Simulation summary

compound	space group	system	theory	remark	result	observed
(001) monoclinic Mo8Nb2Hf surface	C2/m	film thickness 13.7 Å	DFT-PBEsol	-	work function 3.85 eV	-
Pt3Ni7	C2/m	(110) surface, 14.0 Å film	DFT-PBEsol	-	work function 4.98 eV	-
(100) perovskite CoNaF3 surface	-	film thickness 11.2 Å	hybrid DFT (HSE06)	not the ground state	ionization potential 6.90 eV	-
KLi2F3	I4/mmm	-	hybrid DFT (HSE06)	-	theoretical smallest direct gap 9.403 eV; hole mass (harmonic mean over directions) 2.067 m_e	-
orthorhombic RhZr3N	Cmcm	-	DFT (r2SCAN)	-	volume 16.9 Å³ per atom	-
cubic Ga2BaO4	Fd-3m	-	hybrid DFT (HSE06)	-	theoretical band gap 3.07 eV	-
(11-20) rhombohedral Rb2O surface	R-3m	film thickness 6.3 Å	DFT-PBEsol	-	mean distance to the nearest neighbour 2.572 Å; distance between the film's outermost nuclei 5.910 Å; shortest distance between two atoms 2.525 Å	-
NiAs-type AlP	-	substitutional Li impurity at the Al site, 1 of 18 replaced	MS-PBEl	-	density of states within about 0.4 eV of the Fermi level 0.283 states/eV per atom	-
monoclinic AgY2NaSe4	P2/m	substitutional Cd impurity at the Ag site, 1 of 4 replaced	MS0	doubtful: it includes the strain energy of another functional's geometry	substitution energy 0.41 eV	-
SiS2	P21/c	Pd substituting for Si, 1 in 12	B1WC	-	theoretical gap between filled and empty levels 1.659 eV	-
triclinic AsNbO4	P-1	free-standing 2D crystal, layer count 2	rVV10	-	hole mass (harmonic mean over directions) 2.554 m_e	-
cubic La3CSb	Pm-3m	substitutional Sr impurity at the La site, 1 of 24 replaced	DFT (r2SCAN)	-	density of states within about 0.4 eV of the Fermi level 0.661 states/eV per atom	-
Sc3GeS2	-	(001) slab, ~11 Å slab cut parallel to the {110} planes of the cubic parent structure	HSE12s	-	work function 2.46 eV	-
tolbachite (CuCl2)	C2/m	-	rev-vdW-DF2	-	energy of formation -0.64 eV per atom	formation enthalpy -220.1 kJ/mol (298 K)
tetragonal Ti2LaBaO6	P4/mmm	substitutional Hf impurity at the Ba site, 1 of 4 replaced	r²SCAN+SOC	-	density of states within about 0.4 eV of the Fermi level 0.384 states/eV per atom	-
hexagonal Ni12Ca2P7	P-6	substitutional Mg impurity at the Ca site (15-fold site), 1 of 4 replaced	HSE03	-	density of states within about 0.4 eV of the Fermi level 0.413 states/eV per atom	-
AgCuIn2Sn2S8	Imm2	neutral S vacancy (next to 1 Cu, 2 In and 1 Sn), 28-atom cell	DFT-PBEsol	-	theoretical gap between filled and empty levels 0.000 eV	-
orthorhombic Mg2SiO4	Cmc2_1	substitutional Lu impurity at the Mg site (4-fold site), 1 of 12 replaced	DFT-PBEsol	-	theoretical widest gap near the Fermi level 4.367 eV; theoretical gap between filled and empty levels 0.000 eV	undoped Mg2SiO4 (forsterite, Pnma): optical gap 7.5 eV (single crystal, onset of absorption, possibly excitonic, band gap may be higher, optical transmission)
triclinic SnPdAg2F8	P-1	-	DFT-PBEsol	without LO-TO splitting	top optical phonon 564 cm⁻¹	-
rhombohedral CdCN2	R-3m	-	PET-OMAD-S (machine-learned potential)	-	volume 13.1 Å³ per atom	volume 13.10 Å³/atom (diffraction)
CsSnS3	P-1	(110) surface, 10.8 Å film	hybrid DFT (HSE06)	-	ionization potential 5.87 eV	-
tetragonal AlPt9Nb2	P4/mmm	substitutional Zn impurity at the Pt site (site 3 of 4), 1 of 18 replaced	DFT (r2SCAN)	-	density of states within about 0.4 eV of the Fermi level 0.724 states/eV per atom	-
monoclinic Mo8P5	Pm	substitutional C impurity at the P site (site 3 of 5), 1 of 10 replaced	DFT (r2SCAN)	-	lattice constant a 6.436 Å; lattice constant b 3.221 Å; lattice constant c 9.323 Å; mean distance from the doped site to its 7 nearest neighbours 2.315 Å; change in volume per atom -1.998 %	-
tetragonal CuAg2SbSe4	I-42m	substitutional Li impurity at the Ag site, 1 of 8 replaced	DFT (r2SCAN)	-	density of states within about 0.4 eV of the Fermi level 0.260 states/eV per atom	-
Sc3SeS2	Immm	(001) surface, 16.7 Å film	SevenNet-0 (machine-learned potential)	-	surface energy 0.96 J/m²	-
(110) monoclinic Hf5CN4 surface	C2/m	film thickness 6.0 Å	hybrid DFT (HSE06)	-	density of states within about 0.2 eV of the Fermi level 0.244 states/eV per atom	-
ZrNi2Si2	I4/mmm	Co substituting for Si, 1 in 10	DFT (r2SCAN)	-	density of states within about 0.4 eV of the Fermi level 0.637 states/eV per atom	-
(010) orthorhombic Hg2Cd2MgTe5 surface	Imm2	film thickness 9.2 Å	SCAN+rVV10	-	theoretical band gap 1.19 eV	-
tetragonal Ti4BaO6	P4/mmm	neutral Ti monovacancy (5-fold site), 33 atoms per supercell, pure elements as reference	hybrid DFT (HSE06)	doubtful: it includes the strain energy of another functional's geometry	defect formation energy 3.16 eV	-
ScPbIO6	P312	(11-20) surface, 8.1 Å film	DFT (LDA)	doubtful: it includes the strain energy of another functional's geometry	surface energy 1.18 J/m²	-
(11-20) trigonal InAuSb surface	P3m1	film thickness 12.2 Å	hybrid DFT (HSE06)	-	density of states within about 0.2 eV of the Fermi level 0.384 states/eV per atom	-
tetragonal AlZn4Au5	P4/mmm	-	DFT (r2SCAN)	-	energy of formation -0.24 eV per atom	-